Simulation summary

LDA+U predicts that Ca₂CrO₃Br [No. 129] (remark: not the ground state) has a net spin moment of 0.4 Bohr magnetons per atom. AK13 gives Cd2Mn2SSe3 [P1] (+2.4% uniaxial strain along [001], other dimensions held) a net spin moment of 0.0 Bohr magnetons per atom. HSE06 predicts that Ni3In [P63/mmc] (+4.5% biaxial strain in the (0001) plane) has a net spin moment of 0.5 Bohr magnetons per atom. r2SCAN gives MnPd₈ [No. 139] (-0.5% (110) biaxial strain) a net spin moment of 0.8 Bohr magnetons per atom. r2SCAN+D3(BJ) predicts that W₂Re₂Se₅Te₃ [No. 156] has a net spin moment of 0.1 Bohr magnetons per atom. PBEsol+U+SOC predicts that Ce₅P₄S [No. 71] has a net spin moment of 0.2 Bohr magnetons per atom. vdW-DF-cx gives Ti₂Co₃Al₂ [No. 160] (remark: doubtful) a net spin moment of 0.1 Bohr magnetons per atom. HSE06 gives Na₂MnF₆ [No. 162] (AFM stacking of FM (0001) layers) a net spin moment of 0.0 Bohr magnetons per atom. MVS gives MgFePd₆ [No. 123] ((001)-plane biaxial strain: +2%, cell clamped out of plane) a net spin moment of 0.6 Bohr magnetons per atom. PBEsol gives CoCuAl2 [P4/mmm] a net spin moment of 0.1 Bohr magnetons per atom. PBEsol gives BaFePdP₂ [No. 22] a net spin moment of 0.0 Bohr magnetons per atom. PBEsol predicts that FePdNi₆ [No. 187] has a net spin moment of 0.9 Bohr magnetons per atom. r2SCAN predicts that ZrCr₂Pd₉ [No. 123] has a net spin moment of 0.5 Bohr magnetons per atom. PBEsol predicts that CaCe3Se4 [Cmmm] has a net spin moment of 0.4 Bohr magnetons per atom. PBEsol predicts that FePd8Cu2 [C2/m] (+1% biaxial strain in the (001) plane) has a net spin moment of 0.5 Bohr magnetons per atom. PBEsol predicts that MnAu6Ag2 [C2/m] (+1.2% biaxial strain in the (100) plane) has a net spin moment of 0.5 Bohr magnetons per atom. PBEsol gives MnFe₂Pt₂Pd₅ [No. 123] a net spin moment of 1.2 Bohr magnetons per atom. AM05+SOC gives MnHg3Se4 [P-43m] (-0.5% biaxial strain in the (111) plane) a net spin moment of 0.6 Bohr magnetons per atom. LDA gives Mn₂FeCoNi₂ [No. 156] (shear strain of +4.5% between the [11-20] and [1-100] directions) a net spin moment of 1.9 Bohr magnetons per atom. r2SCAN gives manganese monogermanide [No. 191] (AFM stacking of FM (0001) layers) a net spin moment of 0.0 Bohr magnetons per atom. When MnGe (cubic B20 (FeSi type), P213) is measured, the saturation moment per atom is 1 μB (ceramic, high-field magnetisation). r2SCAN predicts that TiMnCrO6 [P312] (+1.2% shear strain between [0001] and [1-100]) (remark: not the ground state) has a net spin moment of 0.6 Bohr magnetons per atom. HSE06 predicts that EuMgAl3 [I-4m2] has a net spin moment of 1.4 Bohr magnetons per atom. PBEsol predicts that LaCoGe [No. 129] (AFM stacking of FM (100) layers) (remark: doubtful) has a net spin moment of 0.1 Bohr magnetons per atom. MS1 predicts that manganese aluminum [No. 221] (+1.6% (001) biaxial strain) has a net spin moment of 1.3 Bohr magnetons per atom.